Computed values

DFT (PBEsol) run on PdTa3 (Pm-3n, #223) finished: formation energy = -0.18 eV per atom
LAK run on Th2NPO (P3m1, #156) (remark: doubtful: it includes the strain energy of another functional's geometry) finished: formation energy = -2.65 eV per atom
GAM run on Zn2HgCd2Te5 (R3m, #160) finished: formation energy = -0.28 eV per atom
N12 run on chalcopyrite GaLiSe2 finished: formation energy = -0.85 eV per atom
N12 run on Sc2Sr3O5S (P4/mmm, #123) finished: formation energy = -2.88 eV per atom
vdW-DF run on GaIn3N2As2 (P3m1, #156) finished: formation energy = -0.01 eV per atom
SCAN+rVV10 run on La2RuLi3 (R-3m) (remark: doubtful: it includes the strain energy of another functional's geometry) finished: formation energy = -0.01 eV per atom
DFT (PBEsol) run on GaCdSbSe (R3m, #160) finished: formation energy = -0.33 eV per atom
DFT (r2SCAN) run on AlAgZr (P-6m2, #187) finished: formation energy = -0.33 eV per atom
rev-vdW-DF2 run on MgGeAs2 (I-42d, #122) (remark: doubtful: it includes the strain energy of another functional's geometry) finished: formation energy = -0.25 eV per atom
DFT (r2SCAN) run on Mg3BeTeS3 (R3m, #160) finished: formation energy = -1.29 eV per atom
rSCAN run on orthorhombic PbSrO3 (remark: doubtful: it includes the strain energy of another functional's geometry) finished: formation energy = -1.98 eV per atom; vs observed: formation enthalpy = -949.4 kJ/mol (powder, 298.15 K, isoperibol solution calorimetry in 6M HCl)
PET-OMAD-S (machine-learned potential) run on NbTi2C2Si (P6_3mc, #186) finished: formation energy = -0.84 eV per atom
LAK run on AlTiC2 (P-6m2, #187) finished: formation energy = -0.09 eV per atom
r2SCAN+rVV10 run on TlScTe2 (R3m) finished: formation energy = -1.07 eV per atom
hybrid DFT (HSE06) run on IrPtAl2 (Cmmm) finished: formation energy = -1.12 eV per atom
hybrid DFT (HSE06) run on Zn2GeSiSb3As (P1) finished: formation energy = -0.09 eV per atom
TM run on Mg2Y2HgAu3 (I4mm) finished: formation energy = -0.56 eV per atom
PET-OMAD-S (machine-learned potential) run on Cu3Ga (Pm-3m, #221) finished: formation energy = -0.12 eV per atom
PET-OMat-S (machine-learned potential) run on InGa2AlP4 (Amm2) finished: formation energy = -0.40 eV per atom
DFT (PBEsol) run on Sc2Se3 (R-3, #148) finished: formation energy = -1.71 eV per atom
hybrid DFT (HSE06) run on LaAuAl5 (P4/mmm) (remark: doubtful: it includes the strain energy of another functional's geometry) finished: formation energy = -0.37 eV per atom
DFT (PBEsol) run on TiAl2 (Cmcm) finished: formation energy = -0.35 eV per atom
TM run on Ga2CuLiSe2S2 (C2, #5) (remark: doubtful: it includes the strain energy of another functional's geometry) finished: formation energy = -0.72 eV per atom
r2SCAN+D3(BJ) run on Rb2ZnO2 (I4/mmm) (remark: doubtful: it includes the strain energy of another functional's geometry) finished: formation energy = -1.42 eV per atom
DFT (r2SCAN) run on HfTiNbAu (P4mm) finished: formation energy = -0.28 eV per atom
BEEF-vdW run on SnScMg2 (P4/mmm, #123) finished: formation energy = -0.35 eV per atom
BLYP run on BaSr2Mg (P4/mmm) finished: formation energy = -0.03 eV per atom
SevenNet-0 (machine-learned potential) run on PtRu2Sc3 (P4/mmm, #123) finished: formation energy = -0.89 eV per atom
DFT (r2SCAN) run on Li2GeF6 (P-31m, #162) finished: formation energy = -2.98 eV per atom
DFT (PBEsol) run on ZnIrNb (P-6m2, #187) finished: formation energy = -0.35 eV per atom
RPA@r2SCAN run on AlTe (R3m, #160) finished: formation energy = -0.56 eV per atom